DFT-r2SCAN predicts that Bi2Sb2Se3Te3 (Pm) has a lattice constant a of 7.983 Å, a lattice constant b of 4.271 Å, a lattice constant c of 9.816 Å, a density of 6.719 g/cm³, a mean distance to the nearest neighbour of 2.769 Å and a β of the conventional cell of 108.9 °.

DFT-HSE06 predicts that HfPbS3 (R-3) has a lattice constant a of 6.665 Å, a lattice constant c of 19.58 Å, a density of 6.372 g/cm³, a mean distance to the nearest neighbour of 2.579 Å, a shortest distance from S to its first shell of neighbours of 2.513 Å and a longest distance from S to its first shell of neighbours of 2.568 Å. As measured, HfPbS3 (orthorhombic, Pnma) has a density of 6.84 g/cm³ (X-ray density).

DFT-r2SCAN predicts that manganese aluminum boride MAB phase (+1.2% (001) biaxial strain) has a lattice constant a of 2.903 Å, a lattice constant b of 11.17 Å, a lattice constant c of 2.800 Å, a density of 5.795 g/cm³, a mean distance to the nearest neighbour of 2.010 Å and a shortest distance from B to its first shell of neighbours of 1.757 Å. Experimentally, Mn2AlB2 (Cmmm) has a = 2.923, b = 11.07, c = 2.899 Å (powder X-ray diffraction, on the paper's own axes).

DFT-r2SCAN predicts that Ti4GeC2P (P-6m2) (-1% uniaxial strain along [11-20]) has a lattice constant a of 3.140 Å, a lattice constant c of 12.18 Å, a density of 5.123 g/cm³, a mean distance to the nearest neighbour of 2.257 Å, a shortest distance from Ge to its first shell of neighbours of 2.741 Å and a longest distance from Ge to its first shell of neighbours of 2.743 Å.

DFT-r2SCAN predicts that Heusler CuNi2Sn has a lattice constant a of 5.916 Å, a density of 9.612 g/cm³, a mean distance to the nearest neighbour of 2.562 Å, a shortest distance from Ni to its first shell of neighbours of 2.562 Å and a longest distance from Ni to its first shell of neighbours of 2.562 Å. When CuNi2Sn (Fm-3m) is measured, a = 5.934 Å (D0_3).

DFT-PBEsol predicts that Fe4CoIn2 (R-3m) (-0.75% uniaxial strain along [0001]) has a lattice constant a of 4.216 Å, a lattice constant c of 18.17 Å, a density of 9.121 g/cm³, a mean distance to the nearest neighbour of 2.442 Å, a shortest distance from Co to its first shell of neighbours of 2.473 Å and a longest distance from Co to its first shell of neighbours of 2.614 Å.

r2SCAN+D3(BJ) predicts that C18H18Cl2N2O2 (P-1) has a lattice constant a of 4.159 Å, a lattice constant b of 8.785 Å, a lattice constant c of 11.91 Å, a density of 1.493 g/cm³, a mean distance to the nearest neighbour of 1.139 Å and a shortest distance from Cl to its first shell of neighbours of 1.744 Å. When it is measured, a = 4.488, b = 8.785, c = 11.987 Å (295 K, on the paper's own axes).

DFT-r2SCAN predicts that CoGe2Ni7Si2 (Pm) has a lattice constant a of 5.065 Å, a lattice constant b of 3.700 Å, a lattice constant c of 7.102 Å, a density of 8.374 g/cm³, a mean distance to the nearest neighbour of 2.318 Å and a β of the conventional cell of 90.38 °.

r2SCAN+D3(BJ) predicts that thiourea (CH4N2S) (Pnma) (at 1.5 gigapascals) has a lattice constant a of 7.020 Å, a lattice constant b of 8.194 Å, a lattice constant c of 5.295 Å, a density of 1.660 g/cm³, a mean distance to the nearest neighbour of 1.141 Å and a shortest distance from N to its first shell of neighbours of 1.013 Å. Experiment gives CH4N2S (Pnma) a = 7.657, b = 8.588, c = 5.485 Å (diffraction, on the paper's own axes).

DFT-r2SCAN predicts that CoFeGeRu (P3m1) (P3m1 site ordering, fraction of unlike pairs = 33%) has a lattice constant a of 4.131 Å, a lattice constant c of 10.14 Å, a density of 9.591 g/cm³ and a mean distance to the nearest neighbour of 2.476 Å.

DFT-r2SCAN predicts that AgZnIn2 (R-3m) (+2.4% biaxial strain in the (0001) plane) has a lattice constant a of 3.366 Å, a lattice constant c of 25.89 Å, a density of 7.900 g/cm³, a mean distance to the nearest neighbour of 2.894 Å, a shortest distance from Ag to its first shell of neighbours of 2.923 Å and a longest distance from Ag to its first shell of neighbours of 3.366 Å.

DFT-r2SCAN predicts that Zr2TaCu3 (P4/mmm) (remark: doubtful: the cells may be in different spin or electronic states, so their differences needn't come from the stated change) has a lattice constant a of 3.183 Å, a lattice constant c of 9.707 Å and a mean distance from the Ta site to its 8 nearest neighbours of 2.660 Å.

DFT-HSE06 gives Zr2Hf2S7Se (Cm) (at 4 GPa) a lattice constant a of 12.39 Å, a lattice constant b of 7.241 Å, a lattice constant c of 7.143 Å, a density of 5.321 g/cm³, a mean distance to the nearest neighbour of 2.529 Å and a shortest distance from Hf to its first shell of neighbours of 2.509 Å.

DFT-r2SCAN gives AsBiTl2 (I-42d) (-2.4% (110) biaxial strain) a lattice constant a of 6.605 Å, a lattice constant c of 12.74 Å, a density of 8.285 g/cm³, a mean distance to the nearest neighbour of 2.765 Å, a shortest distance from Bi to its first shell of neighbours of 2.935 Å and a longest distance from Bi to its first shell of neighbours of 2.971 Å.

DFT-r2SCAN gives Mo14NbTi (Cmmm) (uniaxially strained by +1.5% along [001]) a lattice constant a of 6.313 Å, a lattice constant b of 8.895 Å, a lattice constant c of 9.062 Å, a density of 9.686 g/cm³, a mean distance to the nearest neighbour of 2.721 Å and a shortest distance from Ti to its first shell of neighbours of 2.727 Å.

DFT-r2SCAN predicts that OSc6 (P-31m) (-3.6% (0001) biaxial strain) has a lattice constant a of 5.506 Å, a lattice constant c of 5.328 Å, a density of 3.392 g/cm³, a mean distance to the nearest neighbour of 2.221 Å, a shortest distance from O to its first shell of neighbours of 2.221 Å and a longest distance from O to its first shell of neighbours of 2.221 Å.

DFT-r2SCAN gives AuI4Tl (C2/m) (at 1 gigapascals) a lattice constant a of 8.068 Å, a lattice constant b of 13.85 Å, a lattice constant c of 4.399 Å, a density of 6.492 g/cm³, a mean distance to the nearest neighbour of 2.803 Å and a shortest distance from I to its first shell of neighbours of 2.652 Å.

DFT-r2SCAN gives ZnNi5 (Cmmm) a lattice constant a of 3.518 Å, a lattice constant b of 10.54 Å, a lattice constant c of 3.508 Å, a density of 9.165 g/cm³, a mean distance to the nearest neighbour of 2.457 Å and a shortest distance from Ni to another atom of 2.444 Å.

DFT-r2SCAN predicts that CdCsF6NiRb (F-43m) (nonmagnetic calculation) has a lattice constant a of 8.533 Å, a density of 5.383 g/cm³ and a mean distance to the nearest neighbour of 2.239 Å.

DFT-HSE06 predicts that PbV2O6 (P-31m) has a lattice constant a of 4.963 Å, a lattice constant c of 5.355 Å, a density of 5.889 g/cm³ and a mean distance to the nearest neighbour of 1.932 Å. Measurements on PbV2O6 (Pnma) find a density of 5.88 g/cm³.

r2SCAN+D3(BJ) gives W3ZrS6Te2 (Imm2) (+1% uniaxial strain along [001]) a lattice constant a of 3.331 Å, a lattice constant b of 25.89 Å, a lattice constant c of 5.865 Å, a density of 7.162 g/cm³, a mean distance to the nearest neighbour of 2.480 Å and a shortest distance from Te to its first shell of neighbours of 2.729 Å.

DFT-r2SCAN predicts that CSi7 (P-4m2) (+3% uniaxial strain along [110]) has a lattice constant a of 3.691 Å, a lattice constant c of 10.35 Å, a density of 2.458 g/cm³, a mean distance to the nearest neighbour of 2.230 Å, a shortest distance from C to its first shell of neighbours of 2.092 Å and a longest distance from C to its first shell of neighbours of 2.092 Å.

DFT-PBEsol gives Ba2GdNbO6 (Fm-3m) a lattice constant a of 8.465 Å, a density of 6.797 g/cm³ and a mean distance to the nearest neighbour of 2.214 Å.

DFT-HSE06 predicts that Y4GaScN6 (C2/m) has a lattice constant a of 5.849 Å, a lattice constant b of 9.950 Å, a lattice constant c of 5.849 Å, a density of 5.785 g/cm³, a mean distance to the nearest neighbour of 2.293 Å and a β of the conventional cell of 110.8 °.